Simulation summary

Calculations on the (100) surface of In2AlAs3 (I-4m2) (4.2 Å film) with HSE06@PBE yield a calculated Eg (direct) of 2.231 eV.

Calculations on Ag4Br3Cl (Pm-3m) with PBE+D3(BJ) yield a calculated maximum gap around the Fermi energy of 0.888 eV and a calculated occupied-unoccupied gap of 0.888 eV.

With r2SCAN, we obtain for PtCu5 (C2/m) a V/N of 12.2 Å3/atom.

Calculations on a (11-20)-oriented surface of In2GaAs3 (P3m1) (8.4 Å thick) with HSE06+D3(BJ) yield a calculated band gap Eg of 1.64 eV.

With MACE-MPA-0 (machine-learned potential), we obtain for a (010)-oriented surface of HfTiNbN3 (Imm2) (8.7 Å thick) a surface energy of 1.22 J/m^2.

With PBE, we obtain for a (110)-oriented surface of half-Heusler ScAuSn (F-43m) (6.9 Å thick) a surface energy of 1.25 J/m^2.

With HSE06+D4, we obtain for BeAl2O4 (P21/m) a calculated band gap Eg of 6.10 eV. Experimentally, BeAl2O4 (Pnma) has a band gap of 9.0 eV (single crystal, 300 K, estimate from VUV reflection and luminescence excitation spectra).

Calculations on the point defect In_Ca^{×} in CaIn2As2 (P63/mmc) (30 atoms per supercell) with PBE yield an average outward breathing displacement of the defect's nearest neighbours of -0.035 angstrom and a max. displacement of host atoms of 0.037 angstrom.

With PBE, we obtain for the point defect V_La^{×} in La2RuFeSi2 (P-4m2) (24-atom supercell, elemental reference states) an E_form of 2.94 eV.

Calculations on Al substituting for Ge (site 1 of 2) in 4H-Ge (P63/mmc) (1 in 32) with PBEsol yield a substitution energy E_sub of 0.31 eV.

Calculations on a neutral Zn vacancy in ZnIn2Se4 (I-4) (under -1% of biaxial strain in the (001) plane, 35-atom cell) with HSE06 (remark: doubtful) yield a net μ_spin per cell of 2 Bohr magnetons and a maximum site-projected spin moment of 0.215 Bohr magnetons.

Calculations on SnGe (C2/m) with PW91 yield a mean density of states in a window of roughly ±0.2 eV centred on EF of 0.458 states/eV per atom.

Calculations on a 2D sheet of Sb4S3Te3 (Cm) (layer count 2) with HSE06@PBE (remark: doubtful) yield an ionisation energy of 5.81 eV.

With PBEsol, we obtain for Ga2AlPAs2 (Imm2) a formation energy from the elements of -0.39 eV atom⁻¹.

Calculations on the point defect W_Nb in NbMoCN (P3m1) (1 out of 9) with PBE yield a mean density of states in a window of roughly ±0.4 eV centred on EF of 0.310 states/eV per atom.

Calculations on a (11-20)-oriented surface of ThPb (R-3m) (8.7 Å thick) with PBEsol yield a surface energy of 1.05 J/m^2.

Calculations on half-Heusler NiMnSb (F-43m) with r2SCAN yield a calculated band gap Eg of 0.00 eV. In experiments on NiMnSb (F-43m), the band gap is 0 eV (C1_b half-Heusler, metallic, no gap).

With HSE06@PBE, we obtain for a (100)-oriented surface of KMgAs (P4/nmm) (4.6 Å thick) an ionisation energy of 3.13 eV.

With LDA, we obtain for a 2D sheet of CdI2-type FeBr2 (1 layer thick) a total magnetic moment per atom of 1.33 μB/atom.

With PBE+D3, we obtain for the (111) surface of Cu (Fm-3m) (22.7 Å film) (remark: doubtful: it includes the strain energy of another functional's geometry) a surface energy of 2.17 J/m^2. As measured, Cu (Fm-3m) has a mean surface energy of 1.65 J/m² (solid-vapour).

With r2SCAN, we obtain for Li4Br3Cl (Pm-3m) a V/N of 19.8 Å3/atom.

Calculations on a (010)-oriented slab of InI (thickness of about 12 Å, with substitution of the outermost In by Tl) with HSE06@PBE yield an E_vac − E_CBM of 2.64 eV.

Calculations on the (10-10) surface of Zr2TiN3 (P-3m1) (8.2 Å film) with PBEsol yield a mean nearest-neighbor separation of 2.082 angstrom, a separation of the film's two opposite outermost atomic planes of 6.987 angstrom and a smallest interatomic separation of 1.918 angstrom.

Calculations on the point defect Cl_O (site 2 of 4) in SiGe3O8 (C2) (12.5% Cl substitution) with HSE06 (remark: doubtful) yield a calculated maximum gap around the Fermi energy of 1.859 eV.

With PBEsol, we obtain for Pt2GeCO2 (Pc) a unit-cell edge length a of 5.271 angstrom, a cell length b of 5.410 angstrom, a unit cell dimension c of 5.304 angstrom, a ρ_calc of 11.15 g/cm^3, a mean nearest-neighbor separation of 1.744 angstrom and a β angle of the conventional unit cell of 93.62 degrees.

With PBE, we obtain for SnGe13Si2 (P3m1) a unit-cell edge length a of 4.076 angstrom and a unit cell dimension c of 26.79 angstrom.

Calculations on anatase-type SnO2 (I41/amd) with r2SCAN (remark: doubtful: it includes the strain energy of another functional's geometry) yield a formation energy from the elements of -1.87 eV atom⁻¹. As measured, SnO2 (tetragonal, P42/mnm) has a formation enthalpy of -580.7 kJ/mol, or -2.006 eV/atom (298 K).

With LDA, we obtain for a (11-20)-oriented surface of HfSiC2 (P3m1) (10.0 Å thick) an ionisation energy of 4.07 eV.

With PBEsol, we obtain for a (0001)-oriented surface of A-Ce2O3 (11.9 Å thick) (remark: doubtful) a mean density of states in a window of roughly ±0.2 eV centred on EF of 1.777 states/eV per atom.

Calculations on a (11-20)-oriented surface of TlAuP2 (R3m) (8.1 Å thick) with r2SCAN yield a calculated band gap Eg of 0.00 eV.

Calculations on a (11-20)-oriented surface of Al3NPAs (P3m1) (5.5 Å thick) with PBE yield an ionisation energy of 5.31 eV.

Calculations on the point defect Sn_Al in AlSb (P3m1) (1 out of 18) with LDA (remark: doubtful: it includes the strain energy of another functional's geometry) yield a substitution energy E_sub of 1.15 eV.